DFT results

FrRb3I4 in Cmmm; HSE06; calculated minimum direct band gap: 4.689 eV
Mg2SeTe in I-42d, +1.5% biaxial strain in the (100) plane; WC; elastic strain energy: 1.398 meV/atom; average in-plane stress (tensile positive): 0.500 GPa
rock salt InN in Fm-3m, no. 225; optB88-vdW; density of states within about 0.4 eV of the Fermi energy: 0.227 states/eV per atom
Ac3KCs2Te6 in C2/m, no. 12; PBEsol; εs: 12.5
BiLi2RbBr3Cl3 in P1, no. 1, -0.5% biaxial strain in the (100) plane; r2SCAN; average volume per atom: 32.1 Å3/atom
SnPd2La2As in P-6m2, no. 187, at 2 GPa; HSE06; lowest ω_opt(Γ) (< 0 if imaginary): 13.67 cm-1
Al2InZnSr in Imm2, no. 44; HISS; calculated electronic band gap: 0.00 eV
PdW4Si5 in P4/mmm, no. 123; HSE06; calculated electronic band gap: 0.00 eV
fergusonite TaLuO4 in C2/c, no. 15, -1% uniaxial strain along [001]; PBEsol; lowest ω_opt(Γ) (< 0 if imaginary): 103.0 cm-1; average ε∞: 4.821; n∞ (orientational average): 2.196; vs expt.: unstrained TaLuO4 (M'-type fergusonite, P2/a, P2/c): electronic permittivity 4.18 (ceramic, 300 K, infrared reflectivity fit)
Cd3Hg2S2Te3 in Imm2, no. 44; BEEF-vdW; formation enthalpy: -0.33 eV atom⁻¹
GaAl3Bi4O12 in P-1, no. 2; r2SCAN; formation enthalpy: -2.09 eV atom⁻¹
CdGeAsSb in Cc, no. 9, +2% biaxial strain in the (100) plane, other dimensions held; PBEsol; mean nearest-neighbour distance: 2.579 Å; minimum first-shell coordination distance d_min of Ge: 2.496 Å; maximum distance from Ge to its first-shell neighbors: 2.675 Å
CaF2-type Al2Pt, -1.2% uniaxial strain along [111]; rev-vdW-DF2; average volume per atom: 17.4 Å3/atom; vs expt.: unstrained Al2Pt (Fm-3m): volume 17.20 Å³/atom (diffraction)
zinc blende LuN; PET-MAD-S 1.6 (machine-learned potential) (remark: without LO-TO splitting); highest Γ-point phonon frequency: 479 cm-1; vs expt.: LuN (Fm-3m): highest zone-centre phonon 273 cm⁻¹ (film, far-infrared FTIR)
ZnCaOS in P3m1, no. 156; PBEsol; average volume per atom: 16.9 Å3/atom
ZnTiSc2N in P4/mmm, no. 123; PBEsol; density of states within about 0.4 eV of the Fermi energy: 0.589 states/eV per atom
Zn3CdSe3Te in P3m1, no. 156, -0.75% uniaxial strain along [11-20]; optPBE-vdW; lowest ω_opt(Γ) (< 0 if imaginary): 25.87 cm-1
Nb5TaAs2P4 in Imm2, no. 44, -2% biaxial strain in the (001) plane; optB88-vdW; calculated electronic band gap: 0.00 eV
Rb2KCsTe2 in P-3m1, no. 164; vdW-DF; average volume per atom: 44.9 Å3/atom
KRbNaSb in F-43m, no. 216; HSEsol; average volume per atom: 37.4 Å3/atom
Sn5C in P3m1, no. 156; MS-PBEl; density of states within about 0.2 eV of the Fermi energy: 0.278 states/eV per atom
InZnTi4N2 in P-6m2, no. 187; r2SCAN; density of states within about 0.2 eV of the Fermi energy: 0.453 states/eV per atom
Al3Zn3Sb2AsSe3 in Cm, no. 8; PBEsol; average volume per atom: 24.7 Å3/atom
L10 PdPt in P4/mmm, no. 123; HSE06; density of states within about 0.2 eV of the Fermi energy: 1.140 states/eV per atom; avg. Fermi velocity vF: 4.681 10⁵ m/s